tetragonal intermetallic Cd7Pb in P4/mmm by DFT-PBE (remark: without LO-TO splitting) → maximum zone-center phonon frequency (no LO-TO splitting) 128 cm^-1
Pb2SSe in Pmm2 by DFT-PBE (remark: without LO-TO splitting) → maximum zone-center phonon frequency (no LO-TO splitting) 104 cm^-1
RuS2 in Pa-3, on the lattice of FeS2 by DFT-PBEsol (remark: without LO-TO splitting) → maximum zone-center phonon frequency (no LO-TO splitting) 531 cm^-1
3R-WS2 in R3m, +1% biaxial strain in the (10-10) plane by optB88-vdW (remark: without LO-TO splitting) → maximum zone-center phonon frequency (no LO-TO splitting) 422 cm^-1 [experiment: unstrained WS2 (P63/mmc): highest zone-centre phonon = 438.3 cm⁻¹ (powder, 300 K, infrared reflectance)]
B2 NiGa in Pm-3m by SevenNet-l3i5 (machine-learned potential) (remark: without LO-TO splitting) → maximum zone-center phonon frequency (no LO-TO splitting) 189 cm^-1
SnZrSe3 in R3m by SevenNet-l3i5 (machine-learned potential) (remark: without LO-TO splitting) → maximum zone-center phonon frequency (no LO-TO splitting) 214 cm^-1
cubic ordered CdSn0.5Si0.5O3 in Fm-3m by MACE-MPA-0 (machine-learned potential) (remark: without LO-TO splitting) → maximum zone-center phonon frequency (no LO-TO splitting) 876 cm^-1
hexagonal TiMoN2 (titanium molybdenum nitride) in P-6m2 by PET-OMat-S (machine-learned potential) (remark: without LO-TO splitting) → maximum zone-center phonon frequency (no LO-TO splitting) 628 cm^-1
In2PAs in P3m1 by GFN1-xTB (tight binding) (remark: without LO-TO splitting) → maximum zone-center phonon frequency (no LO-TO splitting) 328 cm^-1
HfZrTi2S8 in Pm by MACE-MPA-0+D3(BJ) (machine-learned potential) (remark: without LO-TO splitting) → maximum zone-center phonon frequency (no LO-TO splitting) 345 cm^-1
cubic intermetallic RuCu in Pm-3m by PET-OMat-S (machine-learned potential) (remark: without LO-TO splitting) → maximum zone-center phonon frequency (no LO-TO splitting) 254 cm^-1
hexagonal HfN (hafnium nitride) in P6_3/mmc, +2.4% uniaxial strain along [0001] by DFT-r2SCAN (remark: without LO-TO splitting) → maximum zone-center phonon frequency (no LO-TO splitting) 605 cm^-1
orthorhombic ordered Ga0.2Al0.8Sb in Imm2 by DFT-PBEsol (remark: without LO-TO splitting) → maximum zone-center phonon frequency (no LO-TO splitting) 318 cm^-1
zinc-blende ZnS in F-43m, +1.2% shear strain between [001] and [110] by DFT-PBEsol (remark: without LO-TO splitting) → maximum zone-center phonon frequency (no LO-TO splitting) 280 cm^-1 [experiment: unstrained ZnS (F-43m): highest zone-centre phonon = 277 cm⁻¹ (Raman scattering at room temperature)]
hexagonal intermetallic Au2AlSn in P-6m2 by PET-OMat-S (machine-learned potential) (remark: without LO-TO splitting) → maximum zone-center phonon frequency (no LO-TO splitting) 182 cm^-1
pyrochlore La2Ti2O7 in Fd-3m, +1% biaxial strain in the (001) plane by DFT-PBEsol (remark: without LO-TO splitting) → maximum zone-center phonon frequency (no LO-TO splitting) 707 cm^-1
Cu3Au-type Ag3Au by DFT-PBE (remark: without LO-TO splitting) → maximum zone-center phonon frequency (no LO-TO splitting) 154 cm^-1
nickeline (NiAs), at 2.5 GPa by DFT-PBEsol (remark: without LO-TO splitting) → maximum zone-center phonon frequency (no LO-TO splitting) 336 cm^-1
Cu2GaScO4 in P-3m1 by DFT-PBEsol (remark: without LO-TO splitting) → maximum zone-center phonon frequency (no LO-TO splitting) 744 cm^-1
gray As, +2.4% uniaxial strain along [1-100], other dimensions held by PBE+D4 (remark: without LO-TO splitting) → maximum zone-center phonon frequency (no LO-TO splitting) 233 cm^-1 [experiment: unstrained As (R-3m): highest zone-centre phonon = 255.7 cm⁻¹ (single crystal, Raman scattering at room temperature)]
L10 TiGa, -2.4% uniaxial strain along [001] by DFT-PBE (remark: without LO-TO splitting) → maximum zone-center phonon frequency (no LO-TO splitting) 268 cm^-1
tetragonal B2NAs in P-4m2 by MACE-MPA-0 (machine-learned potential) (remark: doubtful: it relaxed to a cell whose proportions differ from the given one's by over 8%; without LO-TO splitting) → maximum zone-center phonon frequency (no LO-TO splitting) 773 cm^-1
LiBaGaF6 in P312 by PET-MAD-S 1.6 (machine-learned potential) (remark: without LO-TO splitting) → maximum zone-center phonon frequency (no LO-TO splitting) 543 cm^-1
tetragonal B2AsSb in P-4m2, -1% biaxial strain in the (001) plane by WC (remark: without LO-TO splitting) → maximum zone-center phonon frequency (no LO-TO splitting) 686 cm^-1
cubic intermetallic Li3Ag in Fm-3m, +1.6% biaxial strain in the (001) plane by MACE-MPA-0 (machine-learned potential) (remark: without LO-TO splitting) → maximum zone-center phonon frequency (no LO-TO splitting) 334 cm^-1
tetragonal ordered Sn1.5Ge0.5C in I-4m2 by DFT-PBE (remark: without LO-TO splitting) → maximum zone-center phonon frequency (no LO-TO splitting) 518 cm^-1
YSc2N3 in Immm, +1% uniaxial strain along [100] by DFT-r2SCAN (remark: without LO-TO splitting) → maximum zone-center phonon frequency (no LO-TO splitting) 548 cm^-1
tetragonal HgZn2PSb in P4mm by DFT (LDA) (remark: without LO-TO splitting) → maximum zone-center phonon frequency (no LO-TO splitting) 258 cm^-1
L12 MnPt3 in Pm-3m by PET-OMat-S (machine-learned potential) (remark: without LO-TO splitting) → maximum zone-center phonon frequency (no LO-TO splitting) 196 cm^-1
α-CuInSe2, +1.5% biaxial strain in the (001) plane, other dimensions held by DFT-PBEsol (remark: without LO-TO splitting) → maximum zone-center phonon frequency (no LO-TO splitting) 199 cm^-1 [experiment: unstrained CuInSe2 (I-42d): highest zone-centre phonon = 212 cm⁻¹ (unpolarised far-infrared reflectivity)]
orthorhombic Cd2OFCl in Cmme by SevenNet-l3i5 (machine-learned potential) (remark: without LO-TO splitting) → maximum zone-center phonon frequency (no LO-TO splitting) 528 cm^-1
Pb3ZrTi2O9 in P4mm by DFT-PBE (remark: without LO-TO splitting) → maximum zone-center phonon frequency (no LO-TO splitting) 857 cm^-1